Ti2TaPb3O9 (space group P-3m1) by DFT-PBEsol -> volume 12.5 Å³ per atom
Co2TiZr2Si3 (space group Cmc2_1), under biaxial strain of -1% in the (001) plane by PET-MAD-S 1.6 (machine-learned potential) -> energy relative to the unstrained cell 2.848 meV/atom, mean in-plane stress, positive in tension -3.120 GPa
Al6Se5S (space group P3m1), -1.5% biaxial strain in the (0001) plane by r2SCAN+D3(BJ) -> theoretical smallest direct gap 2.787 eV
Cu2N2C2SO (space group Pm) by rev-vdW-DF2 -> density 3.012 g/cm³, mean distance to the nearest neighbour 1.419 Å, lattice constant a 3.690 Å, lattice constant b 5.908 Å, lattice constant c 5.753 Å, β of the conventional cell 93.05 °
Ga3Co2Mg2 (space group C2/m) by SevenNet-l3i5 (machine-learned potential) -> shear modulus (Hill average) 26.97 GPa, Young's modulus (Hill average) 73.30 GPa, Poisson's ratio (Hill average) 0.359, longitudinal speed of sound in a polycrystal 4.636 km/s, transverse speed of sound in a polycrystal 2.176 km/s, elastic Debye temperature 291.6 K
W4Ti (space group I4/m) by DFT (r2SCAN) -> volume 15.8 Å³ per atom
Rb2LiAsF6 (space group Fm-3m), -3.6% uniaxial strain along [001] by PET-OMat-S+D3(BJ) (machine-learned potential) -> energy relative to the unstrained cell 2.002 meV/atom, uniaxial stress, positive in tension -1.277 GPa
rock-salt RbF, under uniaxial strain of +2% in the [110] direction by HSEsol -> theoretical band gap 7.55 eV [expt.: unstrained RbF (Fm-3m): band gap 10.3 eV]
Ag2O3 (space group Fdd2) by DFT-PBEsol -> volume 12.3 Å³ per atom [expt.: volume 12.36 Å³/atom (diffraction)]
AlCoRuW (space group Pmmm) by hybrid DFT (HSE06) -> theoretical band gap 0.00 eV
CuCo3 (space group Pmmn) by DFT (r2SCAN) -> density of states within about 0.4 eV of the Fermi level 0.697 states/eV per atom, spin polarisation near the Fermi level -61.81 %, largest spin moment on one atom 1.876 μB
BaHSeI (space group P63mc), on the lattice of BaHSI by LAK (remark: doubtful) -> hole mass (harmonic mean over directions) 2.056 m_e
NiFe (space group R-3m) by DFT (r2SCAN) -> theoretical band gap 0.00 eV
Al4PAsSb2 (space group I-42m) by LAK (remark: doubtful: it includes the strain energy of another functional's geometry) -> formation energy -0.39 eV per atom
AlNiPtRu (space group F-43m) by MACE-MPA-0 (machine-learned potential) (remark: without LO-TO splitting) -> highest zone-center phonon frequency 241 cm⁻¹
C17Fe5NiO16 (space group P-1) by DFT-PBEsol -> theoretical band gap 1.73 eV
ordered ZnS0.25Te0.75 (space group R3m) by DFT-PBEsol -> mean electron effective mass 0.11 electron masses
TiSi2O6 (space group C2), applied [001]–[010] shear of +3.6% by rSCAN (remark: doubtful) -> hole mass (harmonic mean over directions) 2.442 m_e
Sn2PtCu4Ag (space group Pmm2) by DFT-PBEsol -> volume 14.9 Å³ per atom
Mn2CoS2O4 (space group Cm), +1.6% uniaxial strain along [010], other dimensions held by rVV10 -> net magnetic moment 0.56 μB per atom
GaFeO3 (space group P6_3/mmc), magnetic ordering: 90° spiral by LDA+U -> largest spin moment on one atom 4.284 μB [expt.: GaFeO3 (Pna21): ordered moment 3.9 μB (for Fe, Fe1 site)]
C2N2Se2 (space group P2_12_12_1) by rev-vdW-DF2 -> lattice constant a 4.857 Å, lattice constant b 6.431 Å, lattice constant c 15.56 Å, density 2.869 g/cm³, mean distance to the nearest neighbour 1.399 Å [expt.: a = 5.045, b = 6.46, c = 15.589 Å (125 K, diffraction, on the paper's own axes)]
InZn2SrGe (space group I4mm) by WC -> density of states within about 0.2 eV of the Fermi level 0.223 states/eV per atom
Ge5Si4C (space group Imm2), under biaxial strain of -1.5% in the (001) plane by DFT (r2SCAN) -> volume 18.8 Å³ per atom